Cd₃STeSe [No. 8] by HSE -> calculated band gap 1.27 eV
magnesium nickel oxide (Mg₃NiO₄) [No. 221], -1.5% uniaxial strain along [110] by r²SCAN -> highest Gamma-point phonon wavenumber of the calculated cell 579.6 cm^-1, largest atomic spin magnetic moment 1.569 μB, ΔE vs. the undeformed cell 2.117 meV atom⁻¹, applied uniaxial stress (σ > 0 for tension) -4.970 GPa
K₆S₂Se [No. 139] by PET-OMat-S (machine-learned potential) -> polycrystalline shear modulus in the Voigt-Reuss-Hill approximation 8.22 GPa, Young's modulus (Voigt–Reuss–Hill average) 21.16 GPa, C11 26.53 GPa, C12 12.88 GPa, C13 9.80 GPa, C33 30.62 GPa
scandium germanide (Sc₂Ge) [No. 129], on the lattice of Ti2Ge by GGA-PBEsol -> N(E) within ~0.2 eV of EF 0.681 states/eV per atom, direction-averaged Drude plasma frequency 2.809 eV, basal-plane Drude plasma energy ħω_p 2.959 eV, ωp ∥ c 2.479 eV, direction-averaged resistivity scaling figure of merit (ρ0λ) 18.35 10⁻¹⁶ Ω m², ρ0λ within the basal plane 16.70 10⁻¹⁶ Ω m²
La₂RuPd intermetallic [No. 123] by HSE -> N(E) within ~0.2 eV of EF 0.253 states/eV per atom
TaO [P4/nmm] by LDA -> mean atomic volume 11.0 Å³/atom [measured: TaO (Fm-3m): volume 10.50 Å³/atom (diffraction)]
PtAl₇ intermetallic [No. 12] by PET-OMat-S (machine-learned potential) -> polycrystalline shear modulus in the Voigt-Reuss-Hill approximation 32.97 GPa, Young's modulus (Voigt–Reuss–Hill average) 87.95 GPa, Poisson's ratio from the Hill-averaged bulk and shear moduli 0.334, vL (polycrystal) 5.113 km/s, speed of sound (shear waves, polycrystal) 2.553 km/s, ΘD (elastic) 340.1 K
MnRh₂Ga intermetallic [No. 225] by RPA@PBEsol (remark: doubtful: it includes the strain energy of another functional's geometry) -> ΔEf -0.62 eV atom⁻¹
CsLaTe2 [P63/mmc] by GGA-PBEsol -> mean atomic volume 41.6 Å³/atom
LaYSc₂Au₄Ga₄ [No. 12] by GGA-PBEsol -> lowest optical-branch frequency at the BZ center (negative for an imaginary mode) 41.84 cm^-1
TiCr2 [Fd-3m], +1.12% shear strain between [001] and [110] by GGA-PBEsol -> N(E) within ~0.2 eV of EF 0.540 states/eV per atom, ΔE vs. the undeformed cell 0.403 meV atom⁻¹, shearing stress (τ) 0.911 GPa
scandium hafnium nitride (ScHfN) [No. 187] by GGA-PBEsol -> N(E) within ~0.2 eV of EF 0.373 states/eV per atom
Sc4Se5S [Pm] by optB88-vdW (remark: doubtful: it includes the strain energy of another functional's geometry) -> E_mix (ref. Sc₂Se₃ and Sc₂S₃, both P21/m) 0.063 meV atom⁻¹
cesium sodium phosphide (CsNa₂P) [No. 59] by PET-OMAD-S (machine-learned potential) -> B0 15 GPa
ordered LaAlSe₀.₅S₁.₅ [No. 6] by HSE -> mean Se NN distance 2.415 Å, mean S NN distance 2.529 Å
barium strontium zinc sulfide (Ba₂SrZnS₄) [No. 10] by GGA-PBEsol -> ΔEf -1.61 eV atom⁻¹